DFT results

Calculations on V5B2Si T2 phase (+2% uniaxial deformation along [110]) with PET-OMAD-S (machine-learned potential) yield a cell volume per atom of 11.0 Å3/atom. Measurements on unstrained V5B2Si (I4/mcm) find a volume of 11.38 Å³/atom (diffraction).

With PBE, we obtain for Ca1 Ni1 O2 (R-3m, no. 166) a cell volume per atom of 11.3 Å3/atom.

Calculations on Sb3 Th5 (P63/mcm, no. 193) with PBEsol yield a cell volume per atom of 29.4 Å3/atom.

With PBEsol, we obtain for Ga2 In1 P1 Sb2 (Imm2, no. 44) a cell volume per atom of 27.4 Å3/atom.

With PBE, we obtain for Nb2 O6 Sr1 Ta1 (Amm2, no. 38) a cell volume per atom of 13.1 Å3/atom.

With PBEsol, we obtain for Si2CGe (Pm) (-0.75% biaxial strain in the (001) plane) a cell volume per atom of 14.7 Å3/atom.

Calculations on Ag1 Bi1 S2 (P4/mmm, no. 123) with PET-OMat-S (machine-learned potential) yield a cell volume per atom of 22.6 Å3/atom. Measurements on Ag1 Bi1 S2 (P-3m1) find a volume of 22.79 Å³/atom (diffraction).

Calculations on B20 RuGe (P213, no. 198) (-1% (111) biaxial strain) with PBEsol yield a cell volume per atom of 14.0 Å3/atom.

With SevenNet-l3i5 (machine-learned potential), we obtain for N3 Ta1 W2 (P-6m2, no. 187) a cell volume per atom of 10.4 Å3/atom.

Calculations on AlB2-type MgB2 (P6/mmm) with WC yield a cell volume per atom of 9.5 Å3/atom. As measured, MgB2 (P6/mmm) has a volume of 9.68 Å³/atom (diffraction).

With PBE, we obtain for ordered CdSn0.5Ge0.5O3 (R3, no. 146) (-0.5% (0001) biaxial strain) a cell volume per atom of 11.8 Å3/atom.

With PBE, we obtain for Al1 Co1 (P63/mmc, no. 194) a cell volume per atom of 12.3 Å3/atom.

With MACE-MPA-0 (machine-learned potential), we obtain for La1 Ru4 Sb4 Y1 (C2/m, no. 12) a cell volume per atom of 21.4 Å3/atom.

With PET-MAD-S 1.6 (machine-learned potential), we obtain for filled skutterudite LaRu4P12 (+0.5% uniaxial deformation along [001]) a cell volume per atom of 15.7 Å3/atom.

With SevenNet-l3i5+D3(BJ) (machine-learned potential), we obtain for Au2 I6 Li1 Sb1 (P4/m, no. 83) (remark: doubtful: it relaxed to a cell whose proportions differ from the given one's by over 8%) a cell volume per atom of 34.4 Å3/atom.

With PBE+D3(BJ), we obtain for Mo1 Nb1 S2 Se2 (P3m1, no. 156) a cell volume per atom of 19.1 Å3/atom.